DFT results

formula; symmetry; system; expt.; functional; result
RuCo2NiSi8; P2/m; -; -; MACE-MPA-0 (machine-learned potential); heat of formation -0.41 eV atom⁻¹
ZrTaN2; P-6; -; -; DFT (PBE); density of states within about 0.4 eV of the Fermi energy 0.367 states/eV per atom
B2NSb; P-6m2; -; -; DFT-LDA; atomic volume 14.5 Å³ per atom
Fe2CoNi5; Pmmm; -; -; SevenNet-0 (machine-learned potential); lowest ω_opt(Γ) (< 0 if imaginary) 127.1 cm^-1
manganese sulfide; P63/mmc; ε_[0001] = -3.6%, uniaxial; -; WC; magnetic moment per atom 0.00 μB per atom
magnesium iodide; R-3m; -2.4% biaxial strain in (0001), no Poisson relaxation; -; HSE06@PBE; calculated band gap 4.02 eV
Ni3Pt3Fe2; P-4m2; biaxial ε_∥ = -3%, (001) plane; -; EAM (force field); "ΔE vs. the undeformed cell 11.28 meV atom⁻¹; average in-plane normal stress (+ tensile, − compressive) -5.288 GPa"
Al2PtCo; Imm2; -; -; MACE-MPA-0 (machine-learned potential); lowest ω_opt(Γ) (< 0 if imaginary) 76.17 cm^-1
Na3SI; Pm-3m; -; -; r2SCAN+D4; atomic volume 29.2 Å³ per atom
InGaAlP3; Cm; +1.6% biaxial strain in the (100) plane; -; MACE-MPA-0 (machine-learned potential); atomic volume 23.1 Å³ per atom
GeSi9; I-4; -; -; GFN1-xTB (tight binding); "hole effective mass (harmonic mean over directions) 0.281 m_e; Voigt–Reuss–Hill shear modulus 45.46 GPa; VRH Young's modulus 115.2 GPa; elastic stiffness c11 134.8 GPa; elastic stiffness c12 52.05 GPa"
hexagonal gallium nitride; -; -; bulk modulus 210 GPa (hexagonal, Voigt average of measured single-crystal stiffnesses); DFT (PBE); bulk modulus 172 GPa
Zr2TiHfSe8; I-42m; -; -; MACE-MPA-0 (machine-learned potential); lowest ω_opt(Γ) (< 0 if imaginary) 14.08 cm^-1
SnK5As3; P21/c; biaxial ε_∥ = -0.5%, (001) plane; -; DFT (PBEsol); conduction-band effective mass 0.13 m_e
Sc3NSe3; P-62m; ε_[11-20] = +3%, uniaxial; -; DFT (PBEsol); atomic volume 19.7 Å³ per atom
AlIn2PSb2; Cm; biaxial ε_∥ = +1.6%, (001) plane; -; DFT (PBE); "distance from phosphorus to the furthest atom in its first coordination sphere 2.678 Å; out-of-plane strain normal to (001) -1.426 %"
Ag5Au3; Pm; -; -; EAM (force field); "Voigt–Reuss–Hill shear modulus 32.50 GPa; VRH Young's modulus 89.13 GPa"
hcp niobium; P63/mmc; -; Nb (cubic, Im-3m): density 8.57 g/cm³ (298 K); r2SCAN meta-GGA; "density 8.339 g/cm³; mean distance to the closest neighbouring atom 2.854 Å; unit-cell edge length a 2.854 Å; unit-cell parameter c 5.246 Å; average distance from the Nb site to its 12 nearest neighbors 2.976 Å"
strontium hafnate; Cmcm; ε_[100] = +0.5%, uniaxial; unstrained SrHfO3 (cubic perovskite, Pm-3m): band gap 6.1 eV; HSE06@PBE; calculated band gap 5.73 eV
InGa3Te2Se2; P3m1; -0.8% biaxial strain in the (0001) plane; -; PBE+D3(BJ); out-of-plane strain normal to (0001) 0.448 %
VO2; I41/amd; -; VO2 (P21/c): volume 9.84 Å³/atom (diffraction); DFT (PBEsol); atomic volume 10.6 Å³ per atom
BaSrTi2O6; P4/mmm; -3% uniaxial strain along [001]; -; DFT (PBEsol); conduction-band effective mass 0.55 m_e
β-cobalt; -; -; volume 11.13 Å³/atom (291 K, diffraction); DFT (PBE); atomic volume 10.9 Å³ per atom
GaAlAsP; Pm; -3% uniaxial strain along [010]; -; DFT (PBEsol); "distance from arsenic to the furthest atom in its first coordination sphere 2.439 Å; avg. transverse strain ε_T 0.724 %"
YGdN2; P-6m2; at 10 gigapascals; -; PET-OMat-S (machine-learned potential); atomic volume 16.5 Å³ per atom
Sn3GeSi3; Cm; shear strain of +0.75% between the [001] and [010] directions; -; r2SCAN meta-GGA; "ΔE vs. the undeformed cell 0.222 meV atom⁻¹; shear component of the stress tensor 0.362 GPa"
WZ indium phosphide; -; -; InP (P63mc): band gap 1.42 eV (nanostructure, 300 K, photoluminescence); DFT (PBEsol); calculated E_g^dir 0.634 eV
Al2Ga4P5As; Cm; +2% biaxial strain in (001), no Poisson relaxation; -; DFT (PBEsol); "mean distance to the closest neighbouring atom 2.389 Å; shortest center-to-vertex distance in the Al coordination polyhedron 2.381 Å; distance from aluminum to the furthest atom in its first coordination sphere 2.456 Å"
Ni4SiGe3; Pm; -1% biaxial strain in the (001) plane; -; DFT (PBE); "distance from germanium to the furthest atom in its first coordination sphere 2.818 Å; out-of-plane strain normal to (001) 1.081 %"
corderoite (Hg3S2Cl2); I213; at 4 gigapascals; Hg3S2Cl2 (I213) at ambient pressure: volume 25.60 Å³/atom (diffraction); AM05; atomic volume 23.4 Å³ per atom
In2Ti4CO; P-3m1; -; -; r2SCAN meta-GGA; density of states within about 0.2 eV of the Fermi energy 0.528 states/eV per atom
SbTaBi2Cl2; P-6m2; -; -; optB88-vdW; atomic volume 25.3 Å³ per atom